Computed values

Calculations on ordered Cs<sub>1.5</sub>K<sub>0.5</sub>AgSb in Pm, no. 6 with PBE (remark: without LO-TO splitting) yield a highest optical phonon frequency at Γ of 177 cm^-1.
Calculations on Na<sub>2</sub>SrSnS<sub>4</sub> in I-42m, no. 121 with PET-MAD-S 1.6 (machine-learned potential) (remark: without LO-TO splitting) yield a highest optical phonon frequency at Γ of 339 cm^-1.
Calculations on ordered LiCl<sub>0.8</sub>Br<sub>0.2</sub> in R-3m, no. 166 with PBE (remark: without LO-TO splitting) yield a highest optical phonon frequency at Γ of 404 cm^-1. Experiment gives LiCl0.8Br0.2 (alloy, Fm-3m) a highest zone-centre phonon of 189 cm⁻¹ (film, 295 K, far-infrared transmission minimum).
With rigid-ion Morse (force field), we obtain for BaCaTiZrO6 in F-43m (remark: without LO-TO splitting) a highest optical phonon frequency at Γ of 919 cm^-1.
With AM05, we obtain for a 2D form of gallium(II) selenide (GaSe) (remark: without LO-TO splitting) a highest optical phonon frequency at Γ of 305 cm^-1.
Calculations on Pb<sub>3</sub>HfTi<sub>2</sub>Se<sub>9</sub> in Cmmm, no. 65 with SevenNet-l3i5 (machine-learned potential) (remark: without LO-TO splitting) yield a highest optical phonon frequency at Γ of 280 cm^-1.
With r²SCAN+rVV10, we obtain for HfSSe in C2/m (at 1.5 GPa) (remark: without LO-TO splitting) a highest optical phonon frequency at Γ of 319 cm^-1.
Calculations on alpha-tin in Fd-3m, no. 227 with PBE (remark: without LO-TO splitting) yield a highest optical phonon frequency at Γ of 175 cm^-1. As measured, Sn (diamond cubic (alpha-Sn), Fd-3m) has a highest zone-centre phonon of 198 cm⁻¹ (film, 300 K, Raman spectroscopy).
With PET-MAD-S 1.6 (machine-learned potential), we obtain for wurtzite ZnO in P63mc (remark: without LO-TO splitting) a highest optical phonon frequency at Γ of 543 cm^-1. In experiments on ZnO (P63mc), the highest zone-centre phonon is 552 cm⁻¹ (the silent B1 mode, at 10 K, by inelastic neutron scattering, on a single crystal).
Calculations on GdYO<sub>2</sub> in R3m, no. 160 with MACE-MPA-0 (machine-learned potential) (remark: without LO-TO splitting) yield a highest optical phonon frequency at Γ of 336 cm^-1.
Calculations on ScGa<sub>2</sub>AlO<sub>6</sub> in R3, no. 146 with MACE-MPA-0 (machine-learned potential) (remark: without LO-TO splitting) yield a highest optical phonon frequency at Γ of 657 cm^-1.
Calculations on tetragonal rutile stannic oxide (uniaxial strain ε = +0.75% along [100]) with SevenNet-l3i5 (machine-learned potential) (remark: without LO-TO splitting) yield a highest optical phonon frequency at Γ of 721 cm^-1. As measured, unstrained SnO2 (rutile, P42/mnm) has a highest zone-centre phonon of 777 cm⁻¹ (single crystal, B2g mode).
Calculations on ordered YAl<sub>0.5</sub>Ga<sub>0.5</sub>O<sub>3</sub> in R3, no. 146 with MACE-MPA-0 (machine-learned potential) (remark: without LO-TO splitting) yield a highest optical phonon frequency at Γ of 638 cm^-1.
Calculations on CuBSe<sub>2</sub> in P3m1, no. 156 with PBE (remark: without LO-TO splitting) yield a highest optical phonon frequency at Γ of 642 cm^-1.
Calculations on Cd2SSe in P4/mmm (+1.6% uniaxial strain along [001], other dimensions held) with PBEsol+SOC (remark: without LO-TO splitting) yield a highest optical phonon frequency at Γ of 184 cm^-1.
Calculations on thallium bismuth sulfide (TlBiS<sub>2</sub>) in R-3m, no. 166 with PBE (remark: without LO-TO splitting) yield a highest optical phonon frequency at Γ of 232 cm^-1.
Calculations on a 2D form of silicon (Si) with BLYP (remark: without LO-TO splitting) yield a highest optical phonon frequency at Γ of 564 cm^-1.
Calculations on RuCuAl4 in P4/mmm with PET-OMat-S (machine-learned potential) (remark: without LO-TO splitting) yield a highest optical phonon frequency at Γ of 382 cm^-1.
With GFN1-xTB (tight binding), we obtain for rutile titania in P4<sub>2</sub>/mnm, no. 136 (remark: without LO-TO splitting) a highest optical phonon frequency at Γ of 668 cm^-1. In experiments on it, the highest zone-centre phonon is 826 cm⁻¹ (rutile, B2g, highest Raman-active mode).
With GFN1-xTB (tight binding), we obtain for Ga<sub>2</sub>AlAs<sub>3</sub> in Cm, no. 8 (remark: without LO-TO splitting) a highest optical phonon frequency at Γ of 337 cm^-1.
With PET-OMAD-S+D3(BJ) (machine-learned potential), we obtain for a 2D form of Sb<sub>3</sub>GaSe<sub>4</sub>Te<sub>2</sub> (strained +3% along both in-plane axes) (remark: without LO-TO splitting) a highest optical phonon frequency at Γ of 249 cm^-1.
Calculations on Mg<sub>2</sub>AsF in R3m, no. 160 with PBE (remark: without LO-TO splitting) yield a highest optical phonon frequency at Γ of 383 cm^-1.
Calculations on WPt in P4/mmm, no. 123 (uniaxial strain ε = -4.5% along [110]) with PBEsol (remark: without LO-TO splitting) yield a highest optical phonon frequency at Γ of 172 cm^-1.
Calculations on cadmium titanium oxide (CdTiO<sub>3</sub>) in R3c, no. 161 with PBEsol (remark: without LO-TO splitting) yield a highest optical phonon frequency at Γ of 772 cm^-1. When CdTiO3 (R-3) is measured, the highest zone-centre phonon is 694 cm⁻¹ (powder, Raman spectroscopy).